formula  symmetry  method  V/N [Å³ per atom]  experiment
HfMnSb2 (hafnium manganese antimonide)  P-3m1, no. 164  r2SCAN  23  -
Na5GaGe2 (sodium gallium germanide)  Ibam, no. 72  r2SCAN  22  -
ZnGa3Sb4 (zinc gallium antimonide)  I-42m, no. 121  r2SCAN  28  -
A15 trivanadium silicide  Pm-3n, no. 223  r2SCAN  13  volume 13.03 Å³/atom (diffraction)
Mg2ZnWO6 (magnesium zinc tungsten oxide)  R3, no. 146  HSE06  11  -
Li4AgF5 (lithium silver fluoride)  R-3m, no. 166  r2SCAN  9  -
In24Sn5  I-43m  r2SCAN  27  -
antiperovskite tetramanganese nitride  -  r2SCAN  13  volume 11.57 Å³/atom (diffraction)
Sc3AsTe3  I4_132, no. 214  r2SCAN+rVV10  27  -
AlVO3 (aluminum vanadium oxide)  P-1, no. 2  r2SCAN+U  10  -
La4CS3  P2/c, no. 13  r2SCAN+rVV10  24  -
Ba3FeO5 (barium iron oxide)  Pnma, no. 62  r2SCAN+U  18  -
Li4MgGe (lithium magnesium germanide)  P-3m1, no. 164  r2SCAN  17  -
Hg5Te4Se  R3m, no. 160  HSE06+D3  32  -
scheelite hafnium germanate  -  r2SCAN  10  volume 10.34 Å³/atom (diffraction)
intermetallic TiTaAl6  P4/mmm, no. 123  r2SCAN  16  -